rhombohedral In$_2$Ga$_3$As$_2$Sb$_3$ [R3m, rhombohedral], -0.8% biaxial strain in the (0001) plane | GAM | E$_{strained}$ − E$_{unstrained}$ 1.329 meV atom⁻¹ | mean in-plane stress (negative in compression) -0.740 GPa
rhombohedral CdS [R3m, rhombohedral] | Stillinger-Weber (force field) | atomic volume 24.8 Å3/atom; vs expt.: CdS (F-43m): volume 24.81 Å³/atom (diffraction)
wurtzite CuH, -1.2% biaxial strain in the (0001) plane | PBEsol | ε$_⊥$ (normal to the (0001) plane) 1.232 %
rhombohedral KCd$_2$BO$_3$F$_2$ [R32, rhombohedral] | PBEsol | electron effective mass m* 0.55 mₑ
tetragonal Ca$_2$HfNbSe$_6$ [P4/mmm, tetragonal] | HSE06 | near-Fermi-level density of states (DOS, window half-width ≈ 0.2 eV) 0.197 states/eV per atom
trigonal CsKGe$_2$P$_2$ [P3m1, trigonal] | LAK | atomic volume 28.0 Å3/atom
cubic Rh$_2$AgGe [Fm$\bar{3}$m, cubic] | optB88-vdW | calculated bandgap energy 0.00 eV
tetragonal MgHfYAg [P4mm, tetragonal] | revTPSS | calculated bandgap energy 0.00 eV
trigonal InSiTe$_3$ [P$\bar{3}$1m, trigonal] | HSE06+D3(BJ) | calculated bandgap energy 0.96 eV
Sn3Ge2Si7 [P3m1], +2% biaxial strain in the (11-20) plane | r2SCAN | atomic volume 24.7 Å3/atom
tetragonal Ni$_2$AuZn [P4/mmm, tetragonal], at 2.5 GPa | PBEsol | calculated bandgap energy 0.00 eV
rhombohedral GdCuAl$_4$Ge$_2$ [R$\bar{3}$m, rhombohedral], on the lattice of GdAuAl4Ge2 | r2SCAN | near-Fermi-level density of states (DOS, window half-width ≈ 0.2 eV) 0.166 states/eV per atom | spin polarization near E$_F$ 6.20 % | maximum spin magnetic moment on a single atom 7.117 Bohr magnetons
tetragonal Ti$_2$Co$_3$Ni$_2$Al$_3$ [P4mm, tetragonal], +4.5% uniaxial strain along [100], other dimensions held | r2SCAN | near-Fermi-level density of states (DOS, window half-width ≈ 0.2 eV) 0.511 states/eV per atom | spin polarization near E$_F$ 32.29 % | maximum spin magnetic moment on a single atom 1.342 Bohr magnetons
triclinic C$_8$H$_{20}$Cu$_2$I$_2$N$_4$S$_4$ [P$\bar{1}$, triclinic] | HSE06+D3 | unit-cell parameter a 7.421 Å | b lattice parameter 8.091 Å | lattice parameter c 9.371 Å | density ρ 2.272 g/cm³ | average nearest-neighbor distance 1.285 Å | minimum distance from N to its nearest neighbors 1.008 Å; vs expt.: a = 7.429, b = 8.076, c = 9.614 Å (single crystal, 296 K, single-crystal X-ray diffraction, on the paper's own axes)
tetragonal ZnSeO$_4$ [I4$_1$/a, tetragonal], -0.75% uniaxial strain along [100] | rev-vdW-DF2 | photon energy at which the absorption coefficient reaches 10 μm⁻¹ 3.515 eV | R at 589 nm 13.63 % | real part of the complex refractive index at 589 nm 2.171 | k at 589 nm 0.000 | real part of the complex refractive index at 193 nm 2.130 | k at 193 nm 0.546
orthorhombic La$_3$FeO$_6$ [Cmc2$_1$, orthorhombic] | LAK | maximum spin magnetic moment on a single atom 3.957 Bohr magnetons
orthorhombic CoAg$_2$Ni$_6$Cu$_6$ [Fmm2, orthorhombic], at 4 GPa | PBEsol | near-Fermi-level density of states (DOS, window half-width ≈ 0.4 eV) 0.982 states/eV per atom | spin polarization near E$_F$ -50.83 % | maximum spin magnetic moment on a single atom 1.639 Bohr magnetons
wurtzite HgTe [P63mc] | Stillinger-Weber (force field) | atomic volume 33.7 Å3/atom; vs expt.: HgTe (F-43m): volume 33.50 Å³/atom (diffraction)
Hf2Co3NiSi4 [C222] | SevenNet-l3i5 (machine-learned potential) | ΔE$_f$ -0.78 eV/atom
BaCa2Zn2MgCd [R3m] | PBEsol (remark: without LO-TO splitting) | ω$_{max}$(Γ) 231 cm-1
cubic BaTiPb$_2$O$_6$ [F$\bar{4}$3m, cubic] | SevenNet-0 (machine-learned potential) | ΔE$_f$ -2.00 eV/atom
tetragonal LiSc$_2$CSn [P4/mmm, tetragonal] | HSE06 (remark: doubtful: it includes the strain energy of another functional's geometry) | ΔE$_f$ -0.54 eV/atom
tetragonal Si$_5$C$_3$ [P$\bar{4}$m2, tetragonal], at 1.5 GPa | N12 | atomic volume 11.0 Å3/atom
rhombohedral BaCaZn$_2$ [R3m, rhombohedral] | HISS | atomic volume 35.1 Å3/atom
orthorhombic MgY$_5$Mn$_3$Ni$_3$ [Imm2, orthorhombic] | PBEsol | near-Fermi-level density of states (DOS, window half-width ≈ 0.4 eV) 1.211 states/eV per atom | spin polarization near E$_F$ -49.70 % | maximum spin magnetic moment on a single atom 3.490 Bohr magnetons
trigonal CrRu$_2$MoN$_4$ [P$\bar{3}$m1, trigonal] | SCAN | near-Fermi-level density of states (DOS, window half-width ≈ 0.2 eV) 0.944 states/eV per atom
orthorhombic Mg$_3$HgTeSe$_3$ [Ima2, orthorhombic] | r2SCAN | hole conductivity effective mass (directional harmonic mean) 0.511 mₑ | relative energy E$_{rel}$ (reference: R3m ordering) 3.310 meV atom⁻¹
hexagonal CaMgGa$_4$ [P6/mmm, hexagonal] | PET-OMAD-S (machine-learned potential) | bulk elastic modulus 48 GPa
cubic NiGe [P2$_1$3, cubic], +2% uniaxial strain along [111] | r2SCAN | atomic volume 12.8 Å3/atom; vs expt.: unstrained NiGe (Pnma): volume 13.40 Å³/atom (diffraction)
monoclinic Mn$_6$Ga$_2$Al [C2/m, monoclinic] | MACE-MPA-0 (machine-learned potential) | atomic volume 12.5 Å3/atom
monoclinic CsCr$_5$Se$_8$ [C2/m, monoclinic], at 1.5 GPa | PBEsol | maximum spin magnetic moment on a single atom 2.939 Bohr magnetons
V2Cr3Fe [R-3m] | MACE-MPA-0 (machine-learned potential) | ΔE$_f$ 0.05 eV/atom